Computed values

When Ag2B2TeS2Se [C2, no. 5] (+3.6% (001) biaxial strain, out-of-plane dimension fixed) is calculated with HSE06, the calculated band gap is 2.13 eV. We ran HISS on CaZnGa2Al [I-4m2, no. 119] (biaxial ε∥ = -1.5%, (001) plane) and found that its calculated band gap is 0.00 eV. In experiments on Ga2Se3 (β, Cc), the band gap is 1.98 eV (300 K, indirect, optical absorption). When Ga2Se3 (gallium sesquiselenide) [I4_1md, no. 109] is calculated with DD-RSH-CAM, the calculated band gap is 3.31 eV. We ran HSEsol on W2TaMo3 [P4mm, no. 99] (lattice fixed to that of Ti2TaMo3) and found that its calculated band gap is 0.00 eV. When Al3P2As [P3m1, no. 156] (biaxial ε∥ = +2.25%, (0001) plane) is calculated with HSE06, the calculated band gap is 2.10 eV. When Ag2PbS3 [Cmc2_1, no. 36] is calculated with MN15, the calculated band gap is 1.52 eV. We ran HSE06 on TlAlMo2O8 [P-3m1] and found that its calculated band gap is 5.57 eV. When Al4P3Sb [Amm2, no. 38] is calculated with B1WC, the calculated band gap is 1.10 eV. We ran HISS on MnSn [P2_13, no. 198] (lattice fixed to that of MnGe) and found that its calculated band gap is 0.00 eV. When unstrained BP (adamantine, F-43m) is measured, the band gap is 2.0 eV (300 K). When zincblende boron monophosphide [F-43m, no. 216] (-2.4% uniaxial deformation along [001], cell otherwise fixed) is calculated with HSE06, the calculated band gap is 1.53 eV. In the lab, unstrained CrB2 (P6/mmm) shows a band gap of 0 eV (a metal, no gap). When AlB2-type chromium diboride (biaxial ε∥ = +1.5%, (11-20) plane) is calculated with HSE06, the calculated band gap is 0.00 eV. As measured, unstrained HfSe2 (P-3m1) has a band gap of 1.1 eV. We ran CAM-B3LYP on 1T-hafnium(IV) selenide (under uniaxial strain of -1.5% in the [11-20] direction) and found that its calculated band gap is 3.52 eV.